Simulation summary

## Sc3AlN4 (R-3m)
PET-OMat-S (machine-learned potential) results
volume: 10.8 Å³ per atom

## rhombohedral PbTiO3 (lead titanium oxide) (R3m, rhombohedral)
MACE-MPA-0 (machine-learned potential) results
volume: 13.0 Å³ per atom
expt.: PbTiO3 (P4mm): volume = 12.63 Å³/atom (diffraction)

## orthorhombic TaNbMoP3 (tantalum niobium molybdenum phosphide) (Amm2, orthorhombic)
PBE results
volume: 15.5 Å³ per atom

## rhombohedral CoNiSi4 (cobalt nickel silicide) (R-3m, rhombohedral)
PBEsol results
volume: 12.6 Å³ per atom

## monoclinic Ga6Sb4AsP (Cm, monoclinic)
PBEsol results
volume: 25.9 Å³ per atom

## monoclinic GaAlAsN (Cm, monoclinic)
PBEsol results
volume: 15.7 Å³ per atom

## orthorhombic Fe-Co-Ni compound Fe2CoNi (Pmmm, orthorhombic)
MEAM (force field) results
remark: doubtful: it relaxed to a cell whose proportions differ from the given one's by over 8%
volume: 11.5 Å³ per atom

## trigonal HfNbCrN3 (hafnium niobium chromium nitride) (P3m1, trigonal)
PBE results
volume: 10.6 Å³ per atom

## Si2CGe (P3m1)
PBE results
volume: 15.5 Å³ per atom

## orthorhombic Pb2LaNbS3O3 (Pmm2, orthorhombic)
PBEsol results
volume: 25.2 Å³ per atom

## triclinic ordered Mg0.75Zn0.25SiN2 (P1, triclinic)
PET-OMat-S (machine-learned potential) results
volume: 10.8 Å³ per atom

## NbMoSe4 (Pmmn)
PBE+D3(BJ) results
volume: 20.3 Å³ per atom

## orthorhombic Hf2Ta3C5 (hafnium tantalum carbide) (Immm, orthorhombic)
r2SCAN results
volume: 11.6 Å³ per atom

## cubic ordered GaSb0.25P0.75 (P-43m, cubic)
MACE-MPA-0 (machine-learned potential) results
volume: 22.9 Å³ per atom

## monoclinic ordered In0.5GaAl0.5O3 (Cm, monoclinic)
SevenNet-0 (machine-learned potential) results
volume: 11.5 Å³ per atom

## monoclinic ordered Mg0.25Cd0.25Zn0.5Se0.5S0.5 (Cm, monoclinic)
LDA results
volume: 22.6 Å³ per atom